We ran HSEsol on Al8Mg16CuAg7Te32 [I-42m] and found that its calculated bandgap energy is 2.59 eV.
When K2CaPbO4 [P2/m] is calculated with HSE06, the calculated bandgap energy is 2.61 eV.
We ran HSE06 on TaPr3O4Br6 [P6_3/m] (remark: 4f levels left out) and found that its calculated bandgap energy is 4.13 eV.
We ran HSE06+D3 on Bi2SrO4 [C2/m] and found that its calculated bandgap energy is 3.72 eV.
When Mg6SnO8 [Fm-3m] is calculated with r2SCAN, the calculated bandgap energy is 4.66 eV.
When KBi5Nb4O18 [Cm] is calculated with HSE06, the calculated bandgap energy is 3.92 eV.
We ran HSE06 on Li3SbS4 [Pmn2_1] and found that its calculated bandgap energy is 3.42 eV.
We ran DD-r2SCANH with spin-orbit coupling on CuSr2O2Cl [R-3m] and found that its calculated bandgap energy is 5.33 eV.
When Sn2Sb2Se5 [P-3m1] is calculated with HSE06+D3, the calculated bandgap energy is 0.27 eV.
We ran HSE06 on Li5SbO5 [C2/m] and found that its calculated bandgap energy is 4.73 eV.
We ran r2SCANh on InSbSe [Pbam] and found that its calculated bandgap energy is 1.46 eV.
We ran HSE06 on HgOHF [P2_12_12_1] and found that its calculated bandgap energy is 2.71 eV.
When Sr4GeN4 [P2_1/c] is calculated with HSE06, the calculated bandgap energy is 1.82 eV.
When chalcopyrite MgSiAs2 [I-42d] is calculated with DD-r2SCANH with spin-orbit coupling, the calculated bandgap energy is 1.97 eV. In the lab, it shows an optical gap of 1.83 eV (at an unstated temperature).
We ran r2SCANh on ZrAg16Si7S24 [P1] and found that its calculated bandgap energy is 2.37 eV.
When ZrCaO3 [Cmcm] is calculated with r2SCAN, the calculated bandgap energy is 4.17 eV.